Computed values

1. InAlY₂Br₈ (P1̄), lattice fixed to that of Y₂AlInI₈: hybrid DFT (HSE06) theoretical E_gap 3.09 eV
2. barium aluminate (Ama2), (001) plane strained biaxially by +2%: hybrid DFT (HSE06) theoretical E_gap 5.53 eV [experiment: BaAl2O4 (P63): optical gap = 6.5 eV (roughly, at 10 K, by ultraviolet excitation spectroscopy, on a powder)]
3. SnTi₂N (P6₃/mmc): HSE12s theoretical E_gap 0.00 eV
4. Pt₂FeMg (P4/mmm), (001) plane strained biaxially by +0.5%: r²SCAN+SOC theoretical E_gap 0.00 eV
5. TaCs₃O₂S₂ (Imm2), pressurized to 2 GPa: hybrid DFT (HSE06) theoretical E_gap 4.40 eV
6. beryllium telluride (P3̄m1): B3PW91 theoretical E_gap 3.04 eV [experiment: BeTe (F-43m): band gap = 2.8 eV]
7. AlCsSe₂ (Ama2): DFT-PBEsol theoretical E_gap 2.74 eV
8. germanium diphosphide (Pa3̄): hybrid DFT (HSE06) theoretical E_gap 0.00 eV
9. Zn₆Pd₃Ta₂Zr (Imm2): hybrid DFT (HSE06) theoretical E_gap 0.00 eV
10. K2BeO2 (I4/mmm): hybrid DFT (HSE06) theoretical E_gap 4.23 eV
11. AlGa₂InSb₄ (P4̄2m), (001) plane strained biaxially by +2%: GW (G₀W₀@r²SCAN) theoretical E_gap 0.54 eV
12. Ca₂BaSe₂S (Imm2): hybrid DFT (HSE06) theoretical E_gap 2.98 eV
13. PtAg2Cu (Cmmm): MS2 theoretical E_gap 0.00 eV
14. ZrLu₃ (Pm3̄m), lattice fixed to that of Sc₃Zr: WC theoretical E_gap 0.00 eV
15. R-Nb2O5 (C2/m): M06-HF theoretical E_gap 10.71 eV [experiment: Nb2O5 (amorphous): band gap = 3.4 eV]
16. PtSrO₃ (P6₃mc): LDA (VWN) theoretical E_gap 1.94 eV
17. Hg₂SnMgS₄ (Cm): DFT-PBEsol theoretical E_gap 0.00 eV
18. AlPtY (P6̄2m): hybrid DFT (HSE06) theoretical E_gap 0.00 eV
19. AlCd₃ScO₆ (R3m): DD-r²SCANH theoretical E_gap 2.80 eV
20. ZnS (P3m1), -0.5% biaxial strain in the (10-10) plane: DD-r²SCANH theoretical E_gap 3.93 eV [experiment: unstrained ZnS (phase not stated): band gap = 3.8 eV (direct)]
21. CaNa₂SbH (P4/mmm): hybrid DFT (HSE06) theoretical E_gap 1.08 eV
22. ordered SrSe₀.₅Te₀.₅ (R3̄m): hybrid DFT (HSE06) theoretical E_gap 2.56 eV
23. silicon tetraiodide (I4̄2m): DD-RSH-CAM theoretical E_gap 4.91 eV
24. Zn4Sn3GeN8 (P1): DD-RSH-CAM theoretical E_gap 2.10 eV
25. SnGe₄C (I4̄m2), pressurized to 3 GPa: WC theoretical E_gap 0.00 eV
26. Al₂Mg₂S₃Te₂ (P3̄m1), pressurized to 1.5 GPa: rVV10 theoretical E_gap 1.93 eV
27. Ta2WMoC4 (P3m1): WC theoretical E_gap 0.00 eV
28. CdSb₂ (Pna2₁): rSCAN theoretical E_gap 0.86 eV
29. Ba₂SbH (P4/nmm): hybrid DFT (HSE06) theoretical E_gap 1.17 eV
30. Pd₄HfLu₃ (Cm), uniaxial strain ∥ [001]: +0.8%: MGGAC theoretical E_gap 0.00 eV
31. Hg₂Cd₂STe₃ (P3m1): revM11 theoretical E_gap 3.96 eV
32. Hg₂MgO₃ (Pmm2): r²SCAN0 theoretical E_gap 1.71 eV